Computed values

Task: estimate the HSE12s result for Rb2PdF5 (P4/mmm, No. 123) (under 2.5 GPa).
Answer: average volume per atom 17.9 Å3/atom

Task: estimate the MACE-MPA-0 (machine-learned potential) result for BAl3Sb4 (R3m, No. 160) (under 0.5 GPa).
Answer: average volume per atom 26.9 Å3/atom

Q: What does DFT-r2SCAN give for NiAs-type MgTe (P63/mmc) (-3% biaxial strain in the (11-20) plane)?
A: The average volume per atom is 25.4 Å3/atom.
Experimentally, unstrained MgTe (P63mc) has a volume of 33.00 Å³/atom (diffraction).

Q: What does r2SCAN+rVV10 give for VCr2S6 (P-31m, No. 162)?
A: The average volume per atom is 17.5 Å3/atom.